First-principles data

InGaO3 [#161] by DFT-PBE -> volume 12 Å³/atom [experimental value: InGaO3 (P63/mmc): volume 11.42 Å³/atom (diffraction)]
In4Ga3AlN8 [#8], neutral Ga vacancy (VGa) (site 3 of 3), cell size N_atoms = 32 by DFT (r2SCAN) -> net spin moment of the cell 3 μB, largest spin moment on one atom 0.635 μB
CoPd (11-20) [#166], 8.0 Å thick layer by DFT (LDA) -> work function 4.8 eV
In5AlAs2Sb4 [#6] by PET-OMAD-S (machine-learned potential) -> volume 31 Å³/atom
ZnSiP2 [P3m1], (11-20) surface, 7.5 Å film by PBE+D3(BJ) -> electron affinity 4.7 eV
ScTi3N4 [#221] by DFT-PBE -> volume 10 Å³/atom
BaNiS2 [P4/nmm], (100) surface, 4.3 Å film by DFT-PBEsol (remark: doubtful) -> density of states within about 0.2 eV of the Fermi level 0.846 states/eV per atom
GeSSe [#156], two-dimensional (2D) nanosheet, layer number N = 1 by TPSS (remark: doubtful) -> ionization potential 6.0 eV
SnO2 [#137] by HSE06@PBE -> theoretical band gap 2.2 eV [experimental value: SnO2 (P42/mnm): band gap 3.3 eV (powder, diffuse-reflectance absorption edge)]
hexagonal diamond Sn [#194] by SevenNet-l3i5 (machine-learned potential) -> volume 37 Å³/atom [experimental value: Sn (I41/amd): volume 27.06 Å³/atom (298 K, diffraction)]
Cd8Se4Te3S [#160] by Stillinger-Weber (force field) -> elastic constant C44 24.68 GPa, highest zone-centre vibration of the computed cell 333.7 cm⁻¹, energy of mixing from Cd2SeTe and Cd2SeS in the R3m structure 7.206 meV/atom
Li5Mg (10-10) [#189], 4.6 Å thick layer by DFT-PBE -> density of states within about 0.2 eV of the Fermi level 0.577 states/eV per atom